When cubic strontium dichloride is calculated with DFT (PBE), the Hill shear modulus is 13.23 GPa, the E_VRH is 35.09 GPa, the elastic stiffness coefficient c11 is 66.87 GPa, the elastic stiffness coefficient c12 is 17.11 GPa and the elastic stiffness coefficient c44 is 8.42 GPa. Measurements on it find a shear modulus of 16.1 GPa (fluorite), a C11 of 70.2 GPa (195 K, ultrasonic pulse echo), a C12 of 16 GPa (fluorite, single crystal, 300 K, ultrasonic) and a C44 of 9.72 GPa (195 K, ultrasonic pulse echo).

When MnFe3 (space group P-6m2, #187) is calculated with DFT (PBE), the formation enthalpy is 0.04 eV/atom.

We ran DFT (PBE) on AuI (space group P63mc) and found that its lowest zone-centre optic mode frequency (negative when imaginary) is 14.54 cm⁻¹.

When LiGaSTe (space group P3m1, #156) is calculated with r2SCAN meta-GGA, the N(E) within ~0.2 eV of EF is 0.208 states/eV per atom and the Fermi-surface average of vF is 4.500 10⁵ m/s.

We ran DFT-LDA on InLiO (space group P4/mmm) (+0.8% biaxial strain in the (110) plane) (remark: without LO-TO splitting) and found that its highest-frequency Γ mode without LO–TO splitting is 375 cm⁻¹.

We ran DFT (PBEsol) on Cs3Bi7Se12 (space group Cm) (+2% uniaxial strain along [100]) and found that its mh* (harmonic average over directions) is 0.317 m₀, its energy relative to the unstrained structure is 1.288 meV per atom and its uniaxial stress (tension positive) is 0.628 GPa.

When SrCdSn2O6 (space group R3, #146) is calculated with MACE-MPA-0 (machine-learned potential), the bulk elastic modulus is 115 GPa.

When Pb5STe4 (space group I4/mmm) (+0.75% biaxial strain in the (001) plane) is calculated with GFN1-xTB (tight binding), the energy relative to the unstrained structure is 2.566 meV per atom and the ⟨σ∥⟩ (tension positive) is 1.882 GPa.

When Ba3ZrSn2O9 (space group P-3m1, #164) is calculated with SevenNet-0+D3(BJ) (machine-learned potential), the formation enthalpy is -2.71 eV/atom.

We ran DFT (PBEsol) on indium monoarsenide (InAs) (+2% [111] uniaxial strain) (remark: without LO-TO splitting) and found that its highest-frequency Γ mode without LO–TO splitting is 207 cm⁻¹. Measurements on unstrained InAs (F-43m) find a highest zone-centre phonon of 217 cm⁻¹ (at room temperature, by Raman scattering).

We ran HSE06@PBE on HgZnGa4S8 (space group C2, #5) (at 3 GPa) and found that its calculated minimum direct band gap is 2.751 eV.

When Fe2PtPd (space group Cmmm, #65) (at 2 GPa) is calculated with DFT (PBEsol), the net magnetic moment μ is 1.61 μB/atom.

We ran DFT (PBEsol) on ZnSnPbCl6 (space group P312, #149) (in the CdSnPbCl6 lattice) (remark: doubtful) and found that its orientationally averaged electronic relative permittivity εr,∞ is 4.817 and its static refractive index n(0) averaged over directions is 2.195.

We ran GFN1-xTB (tight binding) on Al3P2As (space group P3m1) (remark: without LO-TO splitting) and found that its highest-frequency Γ mode without LO–TO splitting is 414 cm⁻¹.

We ran DFT (PBE) on CsHgSb (space group P6_3/mmc, #194) and found that its bulk elastic modulus is 19 GPa.

When TiZn2 (space group P6_3/mmc, #194) is calculated with DFT (PBE), the average nearest-neighbor distance is 2.635 Å, the a-axis lattice constant is 5.081 Å, the lattice parameter c is 8.162 Å and the ⟨dNN⟩ (Zn site, 6-fold coordination) is 2.540 Å. Experimentally, it has a = 5.074, c = 8.227 Å (hexagonal).

We ran DFT-LDA on PtIrNi2Si2 (space group P3m1) and found that its N(E) within ~0.2 eV of EF is 0.366 states/eV per atom.

We ran PBE+D3(BJ) on lead metagermanate (PbGeO3) (space group R32, #155) and found that its calculated minimum direct band gap is 0.966 eV.

When wurtzite tin monocarbide (+1.5% equibiaxial strain in (0001), other strain components zero) is calculated with PW91, the calculated minimum direct band gap is 0.641 eV.

We ran DFT (PBEsol) on minrecordite (CaZnC2O6) and found that its me* is 1.02 m₀.

When HfZrSnS6 (space group P3m1, #156) (biaxially strained by -1% in the (0001) plane) is calculated with PBE+D3(BJ), the mh* (harmonic average over directions) is 0.722 m₀, the energy relative to the unstrained structure is 2.492 meV per atom and the ⟨σ∥⟩ (tension positive) is -1.726 GPa.

When TiNbMo2 (space group Fm-3m, #225) is calculated with optB88-vdW, the N(E) within ~0.2 eV of EF is 1.129 states/eV per atom and the Fermi-surface average of vF is 4.950 10⁵ m/s.

We ran r2SCAN meta-GGA on ferric antimonate (FeSbO4) (space group F222, #22) and found that its largest single-site spin moment (m_max) is 3.840 μB.

When w-boron nitride (space group P6_3mc, #186) (biaxially strained by -2% in the (11-20) plane) is calculated with DFT (PBEsol), the energy relative to the unstrained structure is 16.29 meV per atom and the ⟨σ∥⟩ (tension positive) is -22.41 GPa.

When InGa2P3 (space group Cm, #8) (+0.75% [100] uniaxial strain) is calculated with DFT-LDA, the volume is 21.4 A^3/atom.

When cobalt monoaluminide (CoAl) (space group P-6m2, #187) is calculated with r2SCAN meta-GGA, the volume is 12.1 A^3/atom.

We ran PBE+U on GdAu4Ge2 (space group P4_2/mmc, #131) and found that its formation enthalpy is -0.35 eV/atom.

When Sr2HfTiO6 (space group Amm2, #38) is calculated with DFT (PBEsol), the formation enthalpy is -3.39 eV/atom.

When chromous iodide (CrI2) (space group P2_1, #4) is calculated with r2SCAN+D3(BJ), the shortest I nearest-neighbour distance is 2.742 Å and the longest I–X distance (X = first-shell neighbor) is 2.751 Å.

We ran r2SCAN+D3(BJ)-ATM on cesium hexaiodostannate(IV) (Cs2SnI6) (space group Fm-3m, #225) (+1% equibiaxial strain in (110), other strain components zero) and found that its energy relative to the unstrained structure is 0.768 meV per atom and its ⟨σ∥⟩ (tension positive) is 0.267 GPa.

We ran DFT-LDA on NbCrCSi (space group Pmm2, #25) and found that its formation enthalpy is -0.08 eV/atom.

We ran SevenNet-0 (machine-learned potential) on VFeC (space group P3m1, #156) and found that its formation enthalpy is -0.26 eV/atom.